DFT results

compound; symmetry; system; method; remark; result; experiment
Sr2OIBr; No. 46; -; DFT-LDA; -; electron effective mass 0.30 m₀; -
MgCu2GeTe2Se2; No. 42; -; evGW@r²SCAN; -; calculated VBM–CBM gap 0.60 eV; -
CuInSiS4; No. 82; +0.5% biaxial strain in the (001) plane; r²SCAN+D4; -; calculated VBM–CBM gap 1.89 eV; -
ZnMoN2; No. 186; +3% biaxial strain in the (10-10) plane, other dimensions held; PET-MAD-S 1.6 (machine-learned potential); -; wavenumber of the lowest-lying optical phonon at the Brillouin zone centre (negative if imaginary) 64.06 1/cm; -
NbNi6Ga; No. 187; -; DFT (PBEsol); -; resistivity ρ at 300 K 45.1 uOhm cm; -
LaTeF; C2/m; -; CAM-B3LYP+SOC; -; V/N 29.3 Å³/atom; -
NiCu3Ag2; No. 164; -; r²SCAN+rVV10; -; ΔE_f 0.17 eV atom⁻¹; -
tetragonal scheelite BiVO4; -; +1.5% biaxial strain in the (110) plane; DFT (PBEsol); -; V/N 12.8 Å³/atom; unstrained BiVO4 (Pbcn): volume = 13.46 Å³/atom (diffraction)
LaHfAs2; No. 166; -; DFT (r2SCAN); -; "cell parameter a 4.041 Å; c-axis length 20.31 Å; ρ_calc 8.105 g cm⁻³; mean nearest-neighbor separation 2.822 Å"; -
K3InCl6; R-3; -; hybrid DFT (HSE06); -; "cell parameter a 7.775 Å; c-axis length 18.14 Å; ρ_calc 2.333 g cm⁻³; mean nearest-neighbor separation 2.717 Å; mean nearest-neighbour (NN) distance of potassium for a coordination number of 6 3.193 Å"; -
Pb4Zn2S3Se3; C2/m; -; MACE-MPA-0 (machine-learned potential); without LO-TO splitting; highest phonon wavenumber at q = 0 (without LO–TO splitting) 260 1/cm; -
SnCdTe2; No. 156; -; vdW-DF3-opt1; -; V/N 32.2 Å³/atom; -